First-principles data

Task: estimate the DFT-HSE06 result for the C_Zn defect in O4SiZn2-II (1 out of 8).
Answer: calculated largest eigenvalue gap in the neighborhood of the Fermi level 2.756 eV and calculated energy separation between the highest filled and lowest empty states 2.756 eV
Experimentally, undoped O4SiZn2 (willemite, R-3) has a band gap of 5.4 eV.

Task: estimate the CAM-B3LYP result for the Cu_Pb defect (3-fold site) in tetragonal O4Pb3 (1 out of 12).
Answer: calculated largest eigenvalue gap in the neighborhood of the Fermi level 5.269 eV, calculated energy separation between the highest filled and lowest empty states 5.269 eV, total magnetization of the cell 1 μ_B and largest atomic spin magnetic moment 0.719 μ_B
Experiment gives undoped O4Pb3 (P42/mbc) a band gap of 2.1 eV (diffuse reflectance spectroscopy).

Task: estimate the DFT-HSE06 result for Si substituting for P (next to 1 Al and 3 Ga) in GaAl2PAs2 in P3m1 (1 in 8).
Answer: calculated largest eigenvalue gap in the neighborhood of the Fermi level 1.794 eV and calculated energy separation between the highest filled and lowest empty states 0.000 eV

Task: estimate the DFT-HSE06 result for the neutral O_i defect in AtLaNiO6 in P312, #149 (periodic cell with 27 atoms).
Answer: calculated largest eigenvalue gap in the neighborhood of the Fermi level 0.429 eV, calculated energy separation between the highest filled and lowest empty states 0.429 eV, total magnetization of the cell 2 μ_B and largest atomic spin magnetic moment 0.146 μ_B

Q: What does DFT-PBEsol give for the neutral O_i defect in GeO2 in Pna2_1, #33 (periodic cell with 24 atoms)?
A: The calculated largest eigenvalue gap in the neighborhood of the Fermi level is 2.483 eV and the calculated energy separation between the highest filled and lowest empty states is 2.483 eV.
Experimentally, undoped GeO2 (rutile, P42/mnm) has a band gap of 4.68 eV (10 K, optical absorption).

Q: What does HSEsol give for Ag2BeSiTe4 in I-4, #82?
A: The calculated largest eigenvalue gap in the neighborhood of the Fermi level is 1.650 eV and the calculated energy separation between the highest filled and lowest empty states is 1.650 eV.

Q: What does rVV10 give for a neutral V vacancy (7-fold site) in V3O7 in Pmmn (40-atom cell)?
A: The calculated largest eigenvalue gap in the neighborhood of the Fermi level is 0.557 eV and the calculated energy separation between the highest filled and lowest empty states is 0.104 eV.

Task: estimate the DD-r2SCANH result for CsH3O6P2 in P-1, #2.
Answer: calculated largest eigenvalue gap in the neighborhood of the Fermi level 9.546 eV and calculated energy separation between the highest filled and lowest empty states 9.546 eV

Q: What does DFT-HSE06 give for the N_O defect (next to 2 H) in FeH2O5P in C2/c, #15 (10% N substitution) (remark: not the ground state)?
A: The calculated largest eigenvalue gap in the neighborhood of the Fermi level is 1.342 eV, the calculated energy separation between the highest filled and lowest empty states is 1.342 eV, the total magnetization of the cell is 9 μ_B and the largest atomic spin magnetic moment is 4.058 μ_B.

Q: What does DD-r2SCANH give for BaIn2Te4 in P4/nbm, #125?
A: The calculated largest eigenvalue gap in the neighborhood of the Fermi level is 1.892 eV and the calculated energy separation between the highest filled and lowest empty states is 1.892 eV.

Q: What does optB88-vdW give for the Lu_Hf defect in HfSe3 in P2_1/m, #11 (1 out of 8)?
A: The calculated largest eigenvalue gap in the neighborhood of the Fermi level is 0.324 eV and the calculated energy separation between the highest filled and lowest empty states is 0.000 eV.
Experiment gives undoped HfSe3 (ZrSe3 type, P21/m) an optical gap of 1.02 eV (diffuse reflectance spectroscopy).

Q: What does r2SCANh give for Sr2In4O7N in P1 (close pair) (remark: doubtful)?
A: The calculated largest eigenvalue gap in the neighborhood of the Fermi level is 1.328 eV.